DFT results

TiO₂:Al (rutile, 2 Al_Ti + 1 V_O in 8 f.u.), lowest arrangement found, (101) film at -2% biaxial strain, space group P1, the ideal rutile cell's axes | DFT (LDA) (remark: not checked against measurements) | lattice constant a 4.462 Å | lattice constant b 4.414 Å | lattice constant c 2.942 Å | volume per formula unit 28.94 Å³ | largest deviation of a cell angle from 90° 2.2 degrees
zinc blende GaN with Zn on 18.8% of the cation sites and compensating vacancies on 6.25% of the N sites, stress-free, one quasi-random Ga39Zn9N45 cell | DFT (LDA) (remark: not checked against measurements) | lattice constant a 4.498 Å
Sr-Sn co-doped wurtzite GaN with 12.5% Sr and 12.5% Sn on the cation sites, stress-free, one quasi-random Ga36Sr6Sn6N48 cell | DFT (LDA) (remark: not checked against measurements) | lattice constant a 3.291 Å | lattice constant c 5.305 Å
yttrium-doped zinc blende Ga₀.₇₅Sc₀.₂₅N, 4.17 at.% on the cation sublattice, stress-free, one quasi-random Ga34Sc12Y2N48 cell | DFT (LDA) (remark: not checked against measurements) | lattice constant a 4.574 Å
Ca-Si co-doped wurtzite AlN with 25% Ca and 25% Si on the cation sites, stress-free, one quasi-random Al24Ca12Si12N48 cell | DFT (LDA) (remark: not checked against measurements) | lattice constant a 3.216 Å | lattice constant c 5.028 Å
La/F co-substituted polar orthorhombic HfO₂, La at 6.25% of the cation sublattice and F at 3.12% of the anion sublattice, stress-free, one quasi-random Hf30La2O62F2 cell | r2SCAN+rVV10 (remark: not checked against measurements) | lattice constant a 5.270 Å | lattice constant b 5.063 Å | lattice constant c 5.092 Å
Al-Ir compound Al₃Ir (P6₃/mmc) | DFT-PBEsol (remark: the lattice has imaginary phonons at 295 K in one or more functionals) | lattice constant a 4.2681 Å | lattice constant c 7.7338 Å; vs observed: c = 7.756 Å (Na3As type)
Pca21-phase ZrO₂ with tin on 6.25% of its cation sites and charge-uncompensated vacancies on 1.56% of its O sites, stress-free, one quasi-random Zr30Sn2O63 cell | DFT-PBEsol (remark: not checked against measurements) | lattice constant a 5.270 Å | lattice constant b 5.043 Å | lattice constant c 5.083 Å
layered hexagonal (held flat) GaN with Ca on 4.17% of the cation sites and Ta on 2.08% of the cation sites, stress-free, one quasi-random Ga45Ca2TaN48 cell | DFT-r2SCAN (remark: not checked against measurements) | lattice constant a 3.339 Å | lattice constant c 4.724 Å
Zr-Be compound ZrBe₂ (P6/mmm) | DFT-PBEsol (remark: the lattice has imaginary phonons at 295 K in one or more functionals) | lattice constant a 3.7912 Å | lattice constant c 3.2123 Å; vs observed: a = 3.82, c = 3.24 Å (AlB2 type, X-ray diffraction)
boron-doped wurtzite Al₀.₆₇Sc₀.₃₃N (16.7% of cation sites), (0001) film at -1% biaxial strain, one quasi-random Al24Sc16B8N48 cell | DFT (LDA) (remark: not checked against measurements) | lattice constant a 3.167 Å | lattice constant c 4.829 Å
Mg-Sn co-doped wurtzite AlN with 8.33% Mg and 8.33% Sn on the cation sites, stress-free, one quasi-random Al40Mg4Sn4N48 cell | DFT-r2SCAN (remark: not checked against measurements) | lattice constant a 3.161 Å | lattice constant c 5.053 Å
zinc blende GaN with Gd on 33.3% of the cation sites, stress-free, one quasi-random Ga32Gd16N48 cell | DFT (LDA) (remark: not checked against measurements) | lattice constant a 4.711 Å
boron-doped zinc blende Al₀.₇₅Sc₀.₂₅N, 4.17 at.% on the cation sublattice, stress-free, one quasi-random Al34Sc12B2N48 cell | r2SCAN+rVV10 (remark: not checked against measurements) | lattice constant a 4.460 Å
layered hexagonal phase of GaN containing magnesium at 16.7% and titanium at 16.7% of the cation sites, constrained to stay flat, stress-free, one quasi-random Ga32Mg8Ti8N48 cell | r2SCAN+rVV10 (remark: not checked against measurements) | lattice constant a 3.381 Å | lattice constant c 4.504 Å
wurtzite GaN with Gd on 16.7% of the cation sites, (0001) film at 0% biaxial strain, one quasi-random Ga40Gd8N48 cell | r2SCAN+rVV10 (remark: not checked against measurements) | lattice constant a 3.290 Å | lattice constant c 5.267 Å
half-Heusler NiSbZn | DFT-PBEsol | lattice constant a 5.854 Å
layered hexagonal (held flat) Al0.67Sc0.33N with Ga on 16.7% of the cation sites, clamped to the wurtzite phase's (0001) plane at +1% biaxial strain, one quasi-random Al24Sc16Ga8N48 cell | DFT (LDA) (remark: not checked against measurements) | lattice constant a 3.282 Å | lattice constant c 4.451 Å
AlN in the wurtzite structure with 12.5% Mg and 12.5% Hf cation substitution in the form of all-dopant cation columns along the c direction, stress-free, Al36Mg6Hf6N48 cell | r2SCAN+rVV10 (remark: not checked against measurements) | lattice constant a 3.206 Å | lattice constant c 4.992 Å
perovskite-type CaTiO₃, (001) film clamped to the lattice of SrRuO3, space group Pmn21, pseudocubic axes a ≤ b | r2SCAN+rVV10 (remark: not checked against measurements) | lattice constant a 3.910 Å | lattice constant b 3.910 Å | lattice constant c 3.747 Å | volume per formula unit 57.28 Å³ | mean bond angle at the anions that join octahedra 154.0 degrees
TlBi2 (P6/mmm) | DFT-r2SCAN (remark: without dispersion, so weakly bound layers or chains may lie too far apart; the lattice has imaginary phonons at 295 K in one or more functionals) | lattice constant a 5.728 Å | lattice constant c 3.382 Å; vs observed: a = 5.68, c = 3.37 Å (hexagonal AlB2-type, powder XRD)
layered hexagonal (held flat) AlN with Mg on 8.33% of the cation sites and Ti on 8.33% of the cation sites, clamped to the wurtzite phase's (0001) plane at 0% biaxial strain, one quasi-random Al40Mg4Ti4N48 cell | r2SCAN+rVV10 (remark: not checked against measurements) | lattice constant a 3.147 Å | lattice constant c 4.403 Å
Sc2Os5B4 (Pbam), axes c < a < b | DFT-r2SCAN | lattice constant a 8.511 Å | lattice constant b 10.105 Å | lattice constant c 3.012 Å
anatase TiO2 with 1 Pb for Ti and 1 O vacancy in 16 formula units, lowest arrangement found, stress-free, space group Pm, the ideal anatase cell's axes a ≤ b | DFT (LDA) (remark: not checked against measurements) | lattice constant a 3.733 Å | lattice constant b 3.754 Å | lattice constant c 9.583 Å | volume per formula unit 33.57 Å³ | largest deviation of a cell angle from 90° 0.9 degrees
GaN:Sc (33.3 cat%), layered hexagonal structure with the layers fixed flat, clamped to the wurtzite phase's (0001) plane at -2% biaxial strain, one quasi-random Ga32Sc16N48 cell | DFT (LDA) (remark: not checked against measurements) | lattice constant a 3.204 Å | lattice constant c 4.962 Å
wurtzite Al0.67Sc0.33N with Ga on 33.3% of the cation sites, stress-free, one quasi-random Sc16Al16Ga16N48 cell | DFT-HSE06 (remark: not checked against measurements) | lattice constant a 3.280 Å | lattice constant c 5.110 Å
chromium-doped wurtzite AlN (8.33% of cation sites), stress-free, one quasi-random Al44Cr4N48 cell | DFT-HSE06 (remark: not checked against measurements) | lattice constant a 3.127 Å | lattice constant c 4.947 Å
wurtzite AlN with Nd on 33.3% of the cation sites, stress-free, one quasi-random Al32Nd16N48 cell | DFT-HSE06 (remark: not checked against measurements) | lattice constant a 3.374 Å | lattice constant c 5.324 Å
Sc-Ru-In compound Sc₂RuIn (P4/mmm) | DFT-r2SCAN | lattice constant a 3.296 Å | lattice constant c 7.117 Å; vs observed: a = 3.303, c = 7.052 Å (293 K, diffraction)
K-Au-Pb compound K₃Au₅Pb (Imma), axes a < c < b | DFT-r2SCAN | lattice constant a 5.699 Å | lattice constant b 19.704 Å | lattice constant c 8.499 Å
Zn-Zr co-doped wurtzite AlN with 16.7% Zn and 16.7% Zr on the cation sites, (0001) film at +2% biaxial strain, one quasi-random Al32Zn8Zr8N48 cell | DFT-r2SCAN (remark: not checked against measurements) | lattice constant a 3.290 Å | lattice constant c 4.976 Å
Ca-Zr co-doped wurtzite AlN with 4.17% Ca and 4.17% Zr on the cation sites, stress-free, one quasi-random Al44Ca2Zr2N48 cell | DFT (LDA) (remark: not checked against measurements) | lattice constant a 3.139 Å | lattice constant c 4.972 Å